First-principles data

We ran r²SCAN on WGeSi (space group C2/m) (remark: doubtful) and found that its density of states within about 0.2 eV of the Fermi energy is 0.111 states/eV per atom.
When an ultrathin sheet of ordered WSe₁.₅S₀.₅ is calculated with HSE (remark: doubtful), the electron affinity is 3.51 eV.
When cuprite-type Ag₂O (space group Pn3̄m, No. 224) is calculated with r²SCAN (remark: doubtful: the gap is so narrow that the bands may be inverted), the directionally averaged hole effective mass (harmonic mean) is 0.529 m0.
When TiNbAl₄ (space group Amm2, No. 38) is calculated with MACE-MPA-0 (machine-learned potential) (remark: without LO-TO splitting), the top zone-centre optical mode is 349 cm-1.
We ran GGA-PBE on AlN (space group F-43m) and found that its theoretical minimum direct energy gap is 4.172 eV. Measurements on AlN (F-43m) find a smallest direct gap of 5.93 eV (film, spectroscopic ellipsometry).
When C₃Si₂ (space group R3m, No. 160) (ε_biax = +1.5% in the (0001) plane, all other strains zero) is calculated with GGA-PBEsol, the mean NN distance is 1.748 Å, the shortest C–neighbor distance in the first coordination shell is 1.531 Å and the maximum first-shell C–neighbour separation r_max is 1.891 Å.
We ran LDA on an ultrathin sheet of Zr₃SSe₅ (with the lattice vectors of Pt₃SSe₅) (remark: doubtful) and found that its electron affinity is 5.46 eV.
When InGaAl6N8 (space group C2/m) is calculated with SCAN, the theoretical electronic band gap is 3.05 eV.
We ran r²SCAN on ZrSiC₂ (space group P6₃mc, No. 186) (remark: without LO-TO splitting) and found that its top zone-centre optical mode is 819 cm-1.
When BaCaSn₂O₆ (space group P4/mmm, No. 123) is calculated with GGA-PBE (remark: doubtful), the directionally averaged hole effective mass (harmonic mean) is 1.081 m0.
When MgGeN₂ (space group R3̄m, No. 166) ((0001) in-plane biaxial strain of -2%) is calculated with GGA-PBE, the mean high-frequency relative permittivity is 5.882, the mean long-wavelength refractive index is 2.425 and the birefringence (n_e − n_o) is -0.150.
When cubic perovskite CsHgF₃ (space group Pm3̄m, No. 221) is calculated with GW (G0W0 from PBE), the theoretical electronic band gap is 2.24 eV.